First-principles data

DFT (PBE) predicts that tetragonal MnRuPt3Ni3 (P4mm) (ε_biax = +1% in the (001) plane) has a density of states within about 0.2 eV of the Fermi level of 1.238 states/eV per atom, a spin polarisation near the Fermi level of -12.51 %, a largest spin moment on one atom of 3.615 μB, an energy relative to the unstrained cell of 2.063 meV/atom and a mean in-plane stress, positive in tension of 2.458 GPa. DFT (PBE) gives orthorhombic HfTa3Si4 (Pmm2) (at 7.5 GPa) a calculated band gap of 0.00 eV. AM05 predicts that monoclinic ordered MgSi0.5Ge0.5O3 (Cm) has a volume of 10.7 Å³/atom. r²SCAN+rVV10 gives HgSiNAs (P3m1) a volume of 18.5 Å³/atom. DFT (PBEsol) gives TaP (I41md) (remark: without LO-TO splitting) a highest zone-center phonon frequency of 410 cm-1. In the lab, it shows a highest zone-centre phonon of 411 cm⁻¹ (single crystal, Raman at room temperature). PET-OMAD-S (machine-learned potential) predicts that monoclinic Ga2AlN3 (Cm) (ε_biax = -4.5% in the (100) plane) has a volume of 10.5 Å³/atom. DFT (PBEsol) gives cubic ThP (thorium monophosphide) (Pm-3m) a calculated band gap of 0.00 eV. Experiment gives ThP (rocksalt, Fm-3m) a band gap of 0 eV (metallic, no gap). DFT (PBE) predicts that tetragonal La2RuAlO6 (I4/m) (ε_biax = -0.5% in the (001) plane) has a calculated band gap of 0.00 eV. DFT (LDA) predicts that tetragonal AgIn (P4/mmm) (+1% (100) biaxial strain, out-of-plane dimension fixed) has a density of states within about 0.2 eV of the Fermi level of 0.336 states/eV per atom and a mean Fermi velocity of 11.83 10⁵ m/s. rSCAN predicts that cubic Mg3SnO (Pm-3m) (remark: doubtful: it includes the strain energy of another functional's geometry) has a formation energy of -1.17 eV/atom. rev-vdW-DF2 predicts that hexagonal NbWTe4 (P-6m2) has a density of states within about 0.2 eV of the Fermi level of 0.572 states/eV per atom. PET-OMAD-S (machine-learned potential) predicts that hcp silver (P6_3/mmc) (remark: without LO-TO splitting) has a highest zone-center phonon frequency of 171 cm-1. DFT (PBEsol) gives orthorhombic W2CoB2 (Immm) a density of states within about 0.2 eV of the Fermi level of 0.477 states/eV per atom. DFT (r2SCAN) predicts that rhombohedral NaNbN2 (R-3m) has a mean electron effective mass of 0.63 m_e. PET-OMat-S (machine-learned potential) predicts that tetragonal La3TiAl2O9 (P4/mmm) (+1% strain applied along the [110] axis) has a volume of 11.6 Å³/atom. DFT (PBE) predicts that orthorhombic SnCSi2O8 (Imm2) (remark: doubtful: it includes the strain energy of another functional's geometry) has a formation energy of -1.73 eV/atom. DFT (PBEsol) predicts that orthorhombic ordered Ge0.5Sn0.5O2 (Cmmm) (+3% strain applied along the [010] axis) has a volume of 11.1 Å³/atom. DFT (PBEsol) gives monoclinic HfNb2CN2 (C2/c) a volume of 11.0 Å³/atom. DFT (LDA) predicts that orthorhombic IrCoNiSi6 (Imm2) has a density of 6.605 g/cm³, a mean distance to the nearest neighbour of 2.311 Å, a lattice constant a of 3.809 Å, a lattice constant b of 5.508 Å, a lattice constant c of 11.46 Å and a mean distance from the Ir site to its 8 nearest neighbours of 2.436 Å. DFT (PBEsol) gives rhombohedral ordered AlP0.2As0.8 (R3m) (remark: without LO-TO splitting) a highest zone-center phonon frequency of 434 cm-1. PBE0@PBE predicts that a sheet of Hf2Se3S (-1.6% uniaxial strain along a shortest lattice vector) has a calculated smallest direct gap of 1.884 eV. PBE+D3(BJ) predicts that CsPbF2I (Pmmm) has a volume of 31.4 Å³/atom. DFT (LDA) predicts that NaLiTa2Se6 (R3) (remark: doubtful) has a mean electron effective mass of 0.27 m_e. PET-OMat-S (machine-learned potential) predicts that Li2TaSbO6 (R3) has a volume of 10.7 Å³/atom. SevenNet-l3i5 (machine-learned potential) gives trigonal Bi2ScLuO6 (P3m1) a formation energy of -2.26 eV/atom. PET-OMAD-S (machine-learned potential) gives rhombohedral potassium niobate (R3m) (ε_biax = -0.8% in the (0001) plane) a volume of 12.7 Å³/atom. Experimentally, unstrained KNbO3 (P4mm) has a volume of 12.98 Å³/atom (diffraction). DFT (LDA) gives trigonal TiO2 (titanium dioxide) (P3_121) (in the unit cell of GeO2) a lowest optical phonon at the zone centre (negative if imaginary) of 117.0 cm⁻¹, a mean electronic relative permittivity of 4.676, a long-wavelength refractive index (mean over directions) of 2.162 and a birefringence (extraordinary less ordinary index) of 0.110. In experiments on unstrained TiO2 (phase not stated), the refractive index is 2.72 (powder, at 589 nm, pigment). In experiments on unstrained TiO2 (rutile, P42/mnm), the electronic permittivity is 7.37 (weighted mean over directions) and the size of the birefringence is 0.287 (visible). EAM (force field) gives tetragonal Al3FeCo2Ni2 (I4mm) (-0.8% strain applied along the [100] axis) a volume of 12.7 Å³/atom. DFT (PBE) gives K3S2O (P3) (-0.8% biaxial strain in the (0001) plane) a mean electron effective mass of 0.49 m_e. DFT (PBE) predicts that tetragonal PbCaVO4 (I4mm) has a net magnetic moment of 0.12 μB/atom. r²SCAN+rVV10 gives monoclinic ordered In0.5Ga0.5AlO3 (Cm) a calculated smallest direct gap of 2.566 eV. DFT (PBE) gives mullite-type Bi2Al4O9 a longest distance from Bi to its first shell of neighbours of 2.415 Å.